{"compound": "hexagonal Ta₄NbVN₆", "space_group": "P6̄, no. 174", "method": "DFT (LDA)", "volume per atom [Å³ per atom]": 11}
{"compound": "cubic HfNb₃CN₃", "space_group": "Pm3̄m, no. 221", "method": "HSE03", "volume per atom [Å³ per atom]": 11}
{"compound": "tetragonal Ga₂S₂Te", "space_group": "I4₁md, no. 109", "method": "WC", "volume per atom [Å³ per atom]": 25}
{"compound": "rhombohedral La₄In₃Ga", "space_group": "R3̄m, no. 166", "method": "DFT (PBEsol)", "volume per atom [Å³ per atom]": 29}
{"compound": "hexagonal CrIr₅", "space_group": "P6̄2m, no. 189", "method": "optB88-vdW", "volume per atom [Å³ per atom]": 14}
{"compound": "Sc6As3Te2Se", "space_group": "C2/m", "method": "DFT (r2SCAN)", "volume per atom [Å³ per atom]": 22}
{"compound": "SnZnSe2", "space_group": "P63mc", "method": "vdW-DF2", "volume per atom [Å³ per atom]": 32}
{"compound": "BSb", "space_group": "P63mc", "method": "PET-OMAD-S (machine-learned potential)", "volume per atom [Å³ per atom]": 18}
{"compound": "tetragonal Cr₂Mn₃Al", "space_group": "P4/mmm, no. 123", "system": "at a pressure of 10 GPa", "method": "PET-OMat-S (machine-learned potential)", "volume per atom [Å³ per atom]": 11}
{"compound": "hexagonal Ta₅VN₆", "space_group": "P6̄, no. 174", "method": "N12", "volume per atom [Å³ per atom]": 11}
{"compound": "VMo2", "space_group": "C2/m", "method": "hybrid DFT (HSE06)", "volume per atom [Å³ per atom]": 15}
{"compound": "monoclinic Ag₂CdSiSe₃Te", "space_group": "Cm, no. 8", "system": "biaxial ε_∥ = -1.5%, (100) plane", "method": "PET-OMAD-S (machine-learned potential)", "volume per atom [Å³ per atom]": 26}
{"compound": "monoclinic Ge₅S₃Te₂", "space_group": "C2/m, no. 12", "method": "optB88-vdW", "volume per atom [Å³ per atom]": 24}
{"compound": "tetragonal AlP", "space_group": "P4₂/mnm, no. 136", "method": "DFT (PBEsol)", "volume per atom [Å³ per atom]": 21}
{"compound": "tetragonal ScPtNiZn", "space_group": "I4̄m2, no. 119", "method": "MACE-MPA-0 (machine-learned potential)", "volume per atom [Å³ per atom]": 15}
{"compound": "sinoite (Si₂N₂O)", "system": "biaxial ε_∥ = +4.5%, (001) plane", "method": "mBEEF", "volume per atom [Å³ per atom]": 13, "experiment": "unstrained Si2N2O (Cmc21): volume = 11.82 Å³/atom (diffraction)"}
{"compound": "rhombohedral MgCN₂", "space_group": "R3̄m, no. 166", "system": "biaxial ε_∥ = +0.5%, (112̄0) plane", "method": "SevenNet-0 (machine-learned potential)", "volume per atom [Å³ per atom]": 11}
{"compound": "MgZn3O4", "space_group": "P-43m", "system": "-3% uniaxial strain along [001]", "method": "DFT (PBEsol)", "volume per atom [Å³ per atom]": 12}
{"compound": "tetragonal Na₂BF₅", "space_group": "I4₁/amd, no. 141", "method": "vdW-DF-cx", "volume per atom [Å³ per atom]": 14}
{"compound": "monoclinic CH₄", "space_group": "C2/c, no. 15", "system": "at a pressure of 8 GPa", "method": "HSE06+D3", "volume per atom [Å³ per atom]": 6}
{"compound": "tetragonal ScHf₄Cu", "space_group": "P4/mmm, no. 123", "method": "DFT (r2SCAN)", "volume per atom [Å³ per atom]": 21}
{"compound": "cubic Sc₃GaO", "space_group": "Pm3̄m, no. 221", "method": "DFT (PBEsol)", "volume per atom [Å³ per atom]": 16}
{"compound": "hexagonal NaIr₃B", "space_group": "P6/mmm, no. 191", "method": "DFT (LDA)", "volume per atom [Å³ per atom]": 14}
{"compound": "orthorhombic Ba₅Se₄Te", "space_group": "Immm, no. 71", "method": "hybrid DFT (HSE06)", "volume per atom [Å³ per atom]": 38}
{"compound": "triclinic H₃BOF₄", "space_group": "P1̄, no. 2", "system": "at a pressure of 3 GPa", "method": "r2SCAN+D4", "volume per atom [Å³ per atom]": 8, "experiment": "H3BOF4 (P-1) at ambient pressure: volume = 9.84 Å³/atom (diffraction)"}
{"compound": "cubic AgNi", "space_group": "Pm3̄m, no. 221", "method": "EAM (force field)", "volume per atom [Å³ per atom]": 14}
{"compound": "tetragonal SrCaLa₄In₂N₂", "space_group": "I4/mmm, no. 139", "method": "optB86b-vdW", "volume per atom [Å³ per atom]": 26}
{"compound": "orthorhombic MgCd₂ZnTe₄", "space_group": "Pmm2, no. 25", "method": "r2SCAN-L", "volume per atom [Å³ per atom]": 33}
{"compound": "β-MoB", "method": "DFT (LDA)", "volume per atom [Å³ per atom]": 10, "experiment": "MoB (I41/amd): volume = 10.23 Å³/atom (diffraction)"}
{"compound": "tetragonal Ba₂ScO₃F", "space_group": "P4/nmm, no. 129", "method": "DFT (PBEsol)", "volume per atom [Å³ per atom]": 16}
{"compound": "tetragonal RuO₄", "space_group": "I4̄2m, no. 121", "system": "at a pressure of 6 GPa", "method": "PET-MAD-S 1.6+D3(BJ) (machine-learned potential)", "volume per atom [Å³ per atom]": 12}
{"compound": "rhombohedral In₂PAs", "space_group": "R3m, no. 160", "system": "biaxial ε_∥ = +3%, (0001) plane", "method": "GFN1-xTB (tight binding)", "volume per atom [Å³ per atom]": 28}